Simulation summary

r²SCAN+D3(BJ) gives the (100) surface of NaCuF3 in Pnma (11.1 Å film) an ionization energy of 6.71 eV.

DFT-r2SCAN gives rhombohedral Al₂In₄P₃Sb₃ in R3 a volume of 28.2 Å³ per atom.

DFT (LDA) gives a zinc-on-gold substitution in tetragonal Au₂CoSc₃ in P4/mmm (doped with 25% zinc) a density of states within about 0.4 eV of the Fermi level of 0.790 states/eV per atom and a largest spin moment on one atom of 0.000 μB.

DFT (LDA) gives a neutral tellurium monovacancy in tetragonal In₂TeS₄ in I4/m (28-atom cell, chemical potentials of the pure elements) (remark: doubtful: it includes the strain energy of another functional's geometry) a formation energy of 2.55 eV.

PBEsol+D3(BJ) gives orthorhombic SnHgCu₂S₂Se₂ in Fmm2 (remark: doubtful: it includes the strain energy of another functional's geometry) a formation energy of -0.27 eV per atom.

rVV10 predicts that a sheet of rhombohedral ZnTe (zinc telluride) in R-3m (2-layer stack) has an electron effective mass of 0.07 electron masses.

DFT-PBEsol predicts that trigonal Al₂WTa₅C₄ in P-3m1 has a density of states within about 0.4 eV of the Fermi level of 0.310 states/eV per atom.

DFT-HSE06 predicts that Mg2Sn3GeO6 in Cm has a median energy of the optical transitions of 6.050 eV.

DFT-r2SCAN gives an aluminum-on-arsenic substitution in orthorhombic Sc₄AsTe₃ in Cmmm (1-in-4 replacement) a density of states within about 0.4 eV of the Fermi level of 0.536 states/eV per atom.

DFT-r2SCAN predicts that triclinic Cs₂SbSnH in P-1 has a lattice constant a of 4.572 Å, a lattice constant b of 7.470 Å and a lattice constant c of 11.71 Å.

DFT-PBEsol predicts that tetragonal Nb₃Si₂ in P4/mbm has an elastic constant C33 of 306.1 GPa, an elastic constant C44 of 139.7 GPa, a Poisson's ratio (Hill average) of 0.257, a longitudinal speed of sound in a polycrystal of 7.153 km/s, a transverse speed of sound in a polycrystal of 4.090 km/s and an elastic Debye temperature of 541.7 K.

DFT-PBEsol gives Mn3Fe6Co2Ni4 in P-1 (remark: doubtful) a density of states within about 0.4 eV of the Fermi level of 1.304 states/eV per atom, a spin polarisation near the Fermi level of -17.19 %, a largest spin moment on one atom of 1.570 μB and an energy of mixing from MnFe2Co2 and MnFe2Ni2 in the R-3m structure of -4.277 meV/atom.

DFT-r2SCAN predicts that LaRuNAs in P4/nmm has a density of states within about 0.2 eV of the Fermi level of 0.362 states/eV per atom.

DFT (LDA) predicts that cubic AlCuNiTi in F-43m has a density of states within about 0.2 eV of the Fermi level of 0.514 states/eV per atom and a mean Fermi velocity of 3.135 10⁵ m/s.

DFT-HSE06 predicts that the (010) facet of orthorhombic ordered In₀.₅Al₀.₅S in Ima2 (thickness t = 4.5 Å) has a surface energy of 0.46 J/m².

DFT-r2SCAN predicts that a molybdenum-on-tantalum substitution in orthorhombic Ta₂O₅ (tantalum pentoxide) in Cmmm (doped with 12.5% molybdenum) has a net spin moment of the cell of 1 μB.

DFT-PBEsol predicts that orthorhombic Nb₂TaN₃ in Imm2 has a density of states within about 0.4 eV of the Fermi level of 0.136 states/eV per atom.

AM05 predicts that tetragonal Al₃Rh in P4₂/mnm has a density of states within about 0.4 eV of the Fermi level of 0.225 states/eV per atom.

DFT-PBEsol gives hexagonal IrZrAs in P-62m a lattice constant a of 6.559 Å, a lattice constant c of 3.960 Å, a density of 12.10 g/cm³, a mean distance to the nearest neighbour of 2.575 Å and a shortest distance between two atoms of 2.492 Å.

vdW-DF-cx gives the (001) facet of orthorhombic AgMgSr in Pnma (thickness t = 8.8 Å) a theoretical band gap of 0.00 eV.

DFT-r2SCAN predicts that trigonal AlInNSb in P3m1 has a density of states within about 0.4 eV of the Fermi level of 0.134 states/eV per atom.

DFT-r2SCAN predicts that the (001) facet of cubic ReNaF₆ in Fm-3m (thickness t = 8.4 Å) (remark: doubtful: the run may have ended in a false, metastable or unconverged electronic or spin state) has a density of states within about 0.2 eV of the Fermi level of 0.719 states/eV per atom.

r²SCAN+rVV10 predicts that the (11-20) facet of hexagonal GaPtTi in P6₃/mmc (thickness t = 8.7 Å) has a density of states within about 0.2 eV of the Fermi level of 0.775 states/eV per atom.

EV93 gives neutral antisite yttrium on the antimony sublattice in monoclinic Pb₂YSbO₆ in C2/m (supercell size: 40 atoms) a net spin moment of the cell of 1.997 μB and a largest spin moment on one atom of 0.260 μB.

PET-MAD-S 1.6 (machine-learned potential) gives tetragonal ordered LaRu₂Al₁.₅In₀.₅B in I4mm a bulk modulus of 118 GPa.

mBEEF predicts that a tantalum-on-tellurium substitution in hexagonal TeO₃ (tellurium trioxide) in P6₃22 (1-in-12 replacement) (remark: doubtful: it includes the strain energy of another functional's geometry) has a substitution energy of -5.48 eV.

r²SCAN+rVV10 predicts that a neutral In interstitial in PdNiIn4 in Fmmm (24-atom cell) has a density of states within about 0.4 eV of the Fermi level of 0.404 states/eV per atom.

mTASK predicts that NaBa2O6At in Fm-3m (remark: doubtful) has a hole mass (harmonic mean over directions) of 1.764 m_e.

PET-MAD-S 1.6 (machine-learned potential) predicts that neutral antisite tantalum on the titanium sublattice in tetragonal TaTiSb in I4/mmm (30-atom cell, chemical potentials of the pure elements) has a formation energy of 1.27 eV.

DFT-PBEsol gives a palladium-on-magnesium substitution in wolframite-type magnesium molybdate (1-in-4 replacement) (remark: doubtful: the moment doesn't fit the electron count, so bands are partly filled on this k-mesh) a theoretical widest gap near the Fermi level of 0.468 eV and a theoretical gap between filled and empty levels of 0.000 eV. Measurements on undoped MgMoO4 (C2/m) find a band gap of 4.97 eV (single crystal, optical absorption edge).

SG4 gives the (100) surface of SrZn2AlSi in I4mm (10.6 Å film) a density of states within about 0.2 eV of the Fermi level of 0.305 states/eV per atom.

r²SCAN+D3(BJ)-ATM gives trigonal Ti₁₀Si₇ in P-31m a density of states within about 0.4 eV of the Fermi level of 0.663 states/eV per atom.